{"compound": "C₁₆H₁₂N₈Se₂", "space_group": "P1̄, no. 2", "system": "at 3 gigapascals", "method": "LDA", "calculated E_gap [eV]": 1.84}
{"compound": "ZnMg₂O₃", "space_group": "I4/mmm, no. 139", "system": "-0.5% equibiaxial strain in (100)", "method": "mBJ", "calculated E_gap [eV]": 4.30}
{"compound": "FeRuP₄", "space_group": "P2/m, no. 10", "system": "+2% (001) biaxial strain, out-of-plane dimension fixed", "method": "r2SCAN+rVV10", "elastic strain energy [meV atom⁻¹]": 16.14, "average in-plane normal stress (+ tensile, − compressive) [GPa]": 9.225}
{"compound": "VTlF₈", "space_group": "Amm2, no. 38", "system": "under uniaxial strain of +2% in the [001] direction, other dimensions fixed", "method": "rSCAN", "calculated E_gap [eV]": 2.09}
{"compound": "Co₁₀WCr", "space_group": "Cm, no. 8", "method": "r2SCAN", "remark": "doubtful", "density of states within about 0.4 eV of the Fermi energy [states/eV per atom]": 0.902, "spin polarization near the Fermi level [%]": -40.98, "highest spin magnetic moment among all atomic sites [μB]": 2.113}
{"compound": "C₄H₁₂Al₂B₁₂Cl₁₂", "space_group": "P2₁/c, no. 14", "lab value": "volume 15.47 Å³/atom (100 K, diffraction)", "method": "SevenNet-0+D3(BJ) (machine-learned potential)", "cell volume per atom [Å³/atom]": 15.2}
{"compound": "ReW3S7Te", "space_group": "P3m1", "method": "vdW-DF2", "net magnetic moment μ [Bohr magnetons per atom]": 0.00}
{"compound": "ZrMoCrN3", "space_group": "Imm2", "method": "PBEsol", "heat of formation [eV per atom]": -0.79}
{"compound": "CBrN", "space_group": "Pmmn, no. 59", "system": "with the lattice vectors of CIN", "method": "vdW-DF3-opt1", "calculated minimum direct band gap [eV]": 4.772}
{"compound": "VTa₂O₆", "space_group": "P4₂/mnm, no. 136", "method": "r2SCAN", "remark": "not the ground state", "net magnetic moment μ [Bohr magnetons per atom]": 0.33}
{"compound": "Au₉MnTa₂", "space_group": "P4/mmm, no. 123", "method": "PBEsol", "remark": "doubtful", "density of states within about 0.4 eV of the Fermi energy [states/eV per atom]": 1.102}
{"compound": "WMoBa₆O₁₂", "space_group": "R3̄, no. 148", "system": "+1% equibiaxial strain in (101̄0)", "method": "LDA", "calculated E_gap [eV]": 2.56}
{"compound": "TlMoOF₂", "space_group": "Imma, no. 74", "system": "C2/m ordering", "method": "PBEsol", "heat of formation [eV per atom]": -1.65}
{"compound": "zirconium orthogermanate", "space_group": "R3̄m, no. 166", "lab value": "ZrGeO4 (I41/a): highest zone-centre phonon 802 cm⁻¹ (powder, Raman spectroscopy)", "method": "rigid-ion Morse (force field)", "remark": "without LO-TO splitting", "highest Γ-point phonon frequency [cm^-1]": 742}
{"compound": "InSbSe₂", "space_group": "P4/mmm, no. 123", "method": "r2SCAN", "density ρ [g/cm3]": 6.317, "mean nearest-neighbor separation [Å]": 2.955, "lattice parameter a [Å]": 4.189, "c-axis length [Å]": 5.909, "⟨d⟩ from the Se site to its 6 NNs [Å]": 2.960}
{"compound": "CuCoIrTi", "space_group": "Pmmm, no. 47", "method": "MS2", "net magnetic moment μ [Bohr magnetons per atom]": 0.24}
{"compound": "Sn₂In₃Pd₄", "space_group": "C2/m, no. 12", "method": "PET-OMat-S (machine-learned potential)", "GH [GPa]": 15.37, "VRH Young's modulus [GPa]": 42.29, "Poisson's ratio from the Hill-averaged bulk and shear moduli": 0.376, "longitudinal wave velocity of the polycrystalline aggregate [km/s]": 2.944, "aggregate shear-wave velocity VS [km/s]": 1.314, "θD from the mean sound velocity [K]": 160.3}
{"compound": "C6H2B2Cl2Se4", "space_group": "P-1", "system": "-3% biaxial strain in the (001) plane", "method": "rVV10", "remark": "doubtful", "hole conductivity effective mass (directional harmonic mean) [m_e]": 2.110}
{"compound": "orthorhombic BaSi2", "space_group": "Pnma", "system": "+2.4% biaxial strain in the (100) plane", "method": "r2SCAN", "hole conductivity effective mass (directional harmonic mean) [m_e]": 0.547, "elastic strain energy [meV atom⁻¹]": 6.164, "average in-plane normal stress (+ tensile, − compressive) [GPa]": 1.419}
{"compound": "ZnSe", "space_group": "P42/mnm", "lab value": "ZnSe (F-43m): volume 22.55 Å³/atom (diffraction)", "method": "HSE06", "cell volume per atom [Å³/atom]": 24.4}
{"compound": "ordered Zr₀.₈Ti₀.₂Se", "space_group": "C2/m, no. 12", "method": "r2SCAN", "density of states within about 0.2 eV of the Fermi energy [states/eV per atom]": 0.505}
{"compound": "Zn₈NbTi₃", "space_group": "P3m1, no. 156", "method": "PET-OMat-S (machine-learned potential)", "GH [GPa]": 60.92, "VRH Young's modulus [GPa]": 153.4, "elastic modulus C11 [GPa]": 189.8, "elastic modulus C12 [GPa]": 58.31, "elastic modulus C13 [GPa]": 68.56, "elastic modulus C33 [GPa]": 182.6}
{"compound": "NaO₂Cl", "space_group": "Cmcm, no. 63", "method": "r2SCAN", "hole conductivity effective mass (directional harmonic mean) [m_e]": 2.186}
{"compound": "Cu₂Mg₂Sr", "space_group": "I4/mmm, no. 139", "method": "HISS", "cell volume per atom [Å³/atom]": 23.0}
{"compound": "Cu₂PdF₅", "space_group": "C2/m, no. 12", "system": "with the lattice vectors of PdAg₂F₅", "method": "vdW-DF-cx", "remark": "doubtful: the average over energy may be far from the value at the Fermi level itself, and can even change the other way", "density of states within about 0.2 eV of the Fermi energy [states/eV per atom]": 0.465}
{"compound": "AlFeCu₂", "space_group": "Fm3̄m, no. 225", "method": "WC", "remark": "not the ground state", "density of states within about 0.2 eV of the Fermi energy [states/eV per atom]": 1.139, "avg. Fermi velocity vF [10⁵ m/s]": 2.467, "spin polarization near the Fermi level [%]": -72.78, "highest spin magnetic moment among all atomic sites [μB]": 2.511}
{"compound": "Nb₂Al₂C₃", "space_group": "C2/m, no. 12", "method": "r2SCAN", "density ρ [g/cm3]": 5.607, "mean nearest-neighbor separation [Å]": 2.114, "lattice parameter a [Å]": 9.930, "b [Å]": 3.119, "c-axis length [Å]": 5.320, "angle between the a and c axes of the conventional cell [deg]": 97.55}
{"compound": "scheelite-type BaWO4", "space_group": "I41/a", "system": "+6.75% shear strain between [001] and [110]", "method": "r2SCANh", "calculated E_gap [eV]": 6.08}
{"compound": "Pd₆AlTe", "space_group": "P4/mmm, no. 123", "system": "with the lattice vectors of ScPd₆Te", "method": "HSE06", "calculated E_gap [eV]": 0.00}
{"compound": "CdAl₂Mg₂S₆", "space_group": "C2/m, no. 12", "method": "PBEsol", "average electron effective mass [m_e]": 0.36}
{"compound": "Pb3HfTiMnO9", "space_group": "P3m1", "method": "HSE06", "highest spin magnetic moment among all atomic sites [μB]": 2.904}
{"compound": "Pd₅Ni₅V₂", "space_group": "Pmmm, no. 47", "system": "with the lattice vectors of Nb₂Ni₅Pd₅", "method": "r2SCAN", "remark": "doubtful", "mean nearest-neighbor separation [Å]": 2.603, "⟨d⟩ from the V site to its 12 NNs [Å]": 2.647}